DFT results

Hf2TiC3 (space group P-3m1); HSE06; calculated energy band gap 0.00 eV
Na$_{2}$Bi(CO$_{3}$)(PO$_{4}$) (space group P2$_{1}$/m); r2SCAN shifted to the HSE06 gap; RI (long-wavelength limit) 1.70; electronic dielectric constant 2.89; refractive index at a wavelength of 589 nm 1.73; long-wavelength refractive-index anisotropy 0.067; Δn(589 nm) 0.070; V$_{d}$ 34
RbPu(AsO$_{4}$)$_{2}$ (space group P-1); r²SCAN; density of states effective mass for electrons 19 m₀; effective conduction band density of states (300 K) 2.1e+21 cm^-3; gap to the next-higher conduction band in the same spin channel 0.32 eV; hole mass 17 m₀; effective hole mass for density of states calculations 11 m₀; effective density of states in the valence band at 300 K 9.7e+20 cm^-3
Ta$_{2}$IrTe$_{6}$ (space group C2/m); r2SCAN+rVV10; incompressibility 46 GPa
YAg$_{2}$SnS$_{4}$ (space group I-4m2); r²SCAN; small-sphere absorption in water over the 400–700 nm range 6.0 μm²/μm³; small-sphere absorption in water over the 700–1350 nm range 13 μm²/μm³
Ca$_{2}$InAlS$_{5}$ (space group Cmc2$_{1}$); r2SCAN shifted to the HSE06 gap; direct-transition absorption onset at α = 1 × 10⁴ cm⁻¹ 3.25 eV; calculated absorption onset relative to the band gap 0.19 eV; direct-transition absorption onset at α = 10 × 10⁴ cm⁻¹ 3.58 eV; optical absorption coefficient for vertical transitions at a wavelength of 589 nm 0.00 per μm; theoretical maximum power conversion efficiency of a 0.5 μm thick solar cell from direct absorption 2.5 %
Ca2SiO4 (space group C2); r²SCAN; conduction-band effective mass 0.50 m₀
Nb$_{2}$Rh$_{9}$Pd (space group P4/mmm); r²SCAN; size of the Pd NMR quadrupolar coupling C$_{Q}$ 27.0 MHz; highest pure quadrupole resonance frequency of palladium 8.11 MHz
MnFe$_{2}$Co (space group I4/mmm); r²SCAN; average Bader volume of Mn 11.0 Å^3; average Bader volume of Fe 11.8 Å^3; average Bader volume of Co 12.5 Å^3
Cu2HgSiSe4 (space group I-42m); r²SCAN; m$_{h}$* (ab plane) 0.78 m₀; effective mass of holes in the c direction 0.75 m₀
C$_{12}$H$_{10}$Mn$_{2}$N$_{4}$O$_{10}$ (space group P2$_{1}$/c); r2SCAN+rVV10; ⟨q$_{Bader}$⟩(Mn) 1.58 e; ⟨q$_{Bader}$⟩(C) 0.96 e; ⟨q$_{Bader}$⟩(O) -1.27 e; ⟨q$_{Bader}$⟩(N) -1.32 e; ⟨q$_{Bader}$⟩(H) 0.34 e
Mg$_{8}$NiPt$_{2}$ (space group Immm); r²SCAN; imaginary dielectric function ε$_{2}$ (interband only) at 0.5 eV 96; imaginary dielectric function ε$_{2}$ (interband only) at 0.75 eV 58; imaginary dielectric function ε$_{2}$ (interband only) at 1 eV 41; imaginary dielectric function ε$_{2}$ (interband only) at 1.25 eV 24; imaginary dielectric function ε$_{2}$ (interband only) at 1.5 eV 18; imaginary dielectric function ε$_{2}$ (interband only) at 2 eV 14
Ca$_{3}$SnTe$_{4}$ (space group Cmmm); r2SCAN+rVV10; m$_{e}$* along c 0.33 m₀; effective mass of electrons along the crystallographic a axis 0.36 m₀; electron m* (∥ b) 0.63 m₀
C$_{20}$H$_{22}$Br$_{2}$N$_{2}$O$_{2}$ (space group P-1); r2SCAN+rVV10; bandgap pressure coefficient α$_{P}$ 66.1 meV/GPa; calculated change in band gap per unit volumetric strain -0.88 eV; calculated derivative of the smallest direct gap with respect to ln V -0.94 eV; hydrostatic bulk modulus 13.3 GPa
Tl$_{2}$In$_{2}$Se$_{3}$ (space group C2/m); r2SCAN+rVV10; ΔE$_{f}$ -0.57 eV/atom
SrYb(OH)$_{2}$Cl$_{2}$ (space group P3m1); r²SCAN; distance to the convex hull 72 meV atom⁻¹; cohesive energy per atom 4.39 eV/atom; density ρ 4.42 g/cm3; ΔE$_{f}$ with SOC -2.280 eV/atom
CaAu$_{4}$Sn$_{5}$ (space group Immm); r²SCAN; imaginary dielectric function ε$_{2}$ (interband only) at 3 eV 12; imaginary dielectric function ε$_{2}$ (interband only) at 5 eV 4.6
CuCdPu$_{2}$O$_{8}$ (space group Cmmm); HSE06; calculated energy band gap 2.21 eV
Rb$_{2}$Pb(SeO$_{3}$)$_{2}$ (space group R-3m); r²SCAN; Rb 4p electron count per atom (filled states) 6.0; normalized first moment of the occupied Rb 4p projected density of states about the VBM -9.63 eV; Pb 6s electron count per atom (filled states) 1.9; normalized first moment of the occupied Pb 6s projected density of states about the VBM -5.63 eV; Pb 6p electron count per atom (filled states) 0.9; normalized first moment of the occupied Pb 6p projected density of states about the VBM -3.67 eV
Y$_{2}$Ni$_{3}$CuAl$_{4}$ (space group P-4m2); r²SCAN; reflectance (λ = 450 nm) 49 %; reflectance (λ = 550 nm) 56 %; reflectance (λ = 633 nm) 64 %; reflectance (λ = 650 nm) 64 %
HgReO$_{4}$Cl (space group C2/m); r2SCAN+rVV10; V$_{zz}$ at the Re nucleus 7.69 ×10²¹ V/m²; (V$_{xx}$ − V$_{yy}$)/V$_{zz}$ at the Re site 0.09; size of the Re NMR quadrupolar coupling C$_{Q}$ 361 MHz; highest pure quadrupole resonance frequency of rhenium 108 MHz; V$_{zz}$ at the Cl nucleus 23.7 ×10²¹ V/m²; (V$_{xx}$ − V$_{yy}$)/V$_{zz}$ at the Cl site 0.18
Sr$_{2}$CaMoO$_{6}$ (space group Fm-3m); HSE06; calculated energy band gap 3.42 eV [experiment: Sr2CaMoO6 (P21/c): band gap = 2.7 eV (powder, diffuse reflectance)]
Ba$_{2}$MnF$_{6}$ (space group I4/mmm); r2SCAN+U; calculated energy band gap 4.14 eV
Ca$_{5}$MgIn$_{4}$ (space group P4/mmm); r²SCAN; width of the photon-energy range with hyperbolic dispersion 0.00 eV; interband ε$_{2}$ averaged over 800–2500 nm 22